DFT results

formula & space group & case & theory & remark & result & experimental value \\
\hline
monoclinic Pd5AuAgIn5 & Cm, #8 & under biaxial strain of +1% in the (100) plane & WC & - & DOS near EF (about ±0.4 eV) 0.390 states/eV per atom & - \\
trigonal Co4NiCu5 & P3m1, #156 & - & PBEsol & - & magnetic moment per atom 0.7 μB/atom & - \\
rhombohedral PdNiF6 & R-3, #148 & ↑↑↓↓ spin order & r2SCAN0 & - & largest atomic spin magnetic moment 1.785 μ_B; magnetic energy difference E − E(FM start) -2.837 meV per Ni atom & - \\
Cu4SnSb & P4mm & - & HSE06 & - & computed energy gap 0.0 eV & - \\
monoclinic HfAu4Hg & C2/m, #12 & - & r2SCAN & doubtful: it relaxed to a cell whose proportions differ from the given one's by over 8% & volume 19 A^3/atom & - \\
cubic NaAu3MnTe4 & P-43m, #215 & same cell size and shape as NaAu3TiTe4 & PBEsol & - & magnetic moment per atom 0.3 μB/atom & - \\
orthorhombic Ba3ZrTi2O9 & Pmm2, #25 & under 1.5 GPa pressure & HSE06 & - & computed direct band gap 3.976 eV & - \\
triclinic C4H5BrN2O & P-1, #2 & - & r2SCAN+D4 & - & volume 11 A^3/atom & volume = 11.53 Å³/atom (293 K, diffraction) \\
tetragonal K4OBr2 & I4/mmm, #139 & +2% [110] uniaxial strain & r2SCAN & - & lattice parameter a 5.176 Å; c 16.48 Å; crystal density 2.499 g/cm3; nearest-neighbor distance averaged over all atoms 2.782 Å; shortest Br nearest-neighbour distance 3.322 Å; longest center-to-vertex distance in the Br coordination polyhedron 3.716 Å & unstrained K4OBr2 (I4/mmm): a = 5.145, c = 16.527 Å (structure determination) \\
tetragonal YbIrIn5 & P4/mmm, #123 & - & r2SCAN-L & - & DOS near EF (about ±0.2 eV) 0.375 states/eV per atom & - \\
tetragonal CsSrBi & P4/nmm, #129 & under 1 GPa pressure & HLE16 & - & strong-absorption onset (α = 10 μm⁻¹) 2.431 eV; reflectance at 589 nm 25.89 %; n at 589 nm 3.071; extinction coefficient κ (λ = 589 nm) 0.054; n at 193 nm 0.870; extinction coefficient κ (λ = 193 nm) 1.101 & - \\
wurtzite GaAs & P63mc & -3% biaxial strain in the (11-20) plane & r2SCAN & - & volume 22 A^3/atom & unstrained GaAs (F-43m): volume = 22.59 Å³/atom (diffraction) \\